1. A-type Pr2O3 (P-3m1): LDA (VWN) magnetic moment per atom 0.80 μB per atom
2. PtSe2, sheet: PBEsol+SOC frequency of the lowest Γ-point optical mode (negative values denote imaginary frequencies) 176.8 cm-1
3. BInN2 (R3m): PET-OMAD-S (machine-learned potential) (remark: doubtful: the cell is unstable against strain in DFT) second-order elastic constant C11 83.31 GPa, second-order elastic constant C12 268.1 GPa, second-order elastic constant C13 110.5 GPa, second-order elastic constant C33 529.8 GPa, second-order elastic constant C44 69.12 GPa
4. cubic BaSnO3 (Pm-3m): CHGNet 0.3.0 (machine-learned potential) longitudinal sound speed in the polycrystalline material 5.271 km/s, transverse sound velocity vt of the polycrystalline aggregate 2.797 km/s, Debye temperature from elastic constants 380.0 K [observed: longitudinal speed of sound 6150 m/s (cubic perovskite), transverse speed of sound 3.81 km/s (at 95% of the theoretical density, at room temperature, by ultrasonic pulse-echo, on a sintered polycrystal), Debye temperature 522 K (cubic, ceramic, from elastic constants)]
5. As4Ga5P (R3m), +0.5% (0001) biaxial strain: TPSS me* 0.05 m₀
6. Al5In (P2/m), +2.4% uniaxial deformation along [001]: PBE d_max from In to its first coordination shell 3.114 angstrom, average lateral strain -0.398 %
7. bismuth antimonate (Cmmm), +1.6% uniaxial deformation along [001]: PBE E_strained − E_unstrained 2.429 meV atom⁻¹, applied uniaxial stress (σ > 0 for tension) 3.334 GPa
8. 15R-silicon carbide, +1.2% (0001) biaxial strain: PBEsol frequency of the lowest Γ-point optical mode (negative values denote imaginary frequencies) 161.6 cm-1, average high-frequency dielectric constant 7.255, zero-frequency electronic refractive index (directional average) 2.694, extraordinary minus ordinary refractive index 0.031 [observed: SiC (15-layer polytype, R3m): size of the birefringence 0.0474 (doped, at 584 nm, interference fringes in a prism); unstrained SiC (15R, R3m): electronic permittivity 6.52 (in the basal plane, 300 K), refractive index 2.65 (in the basal plane)]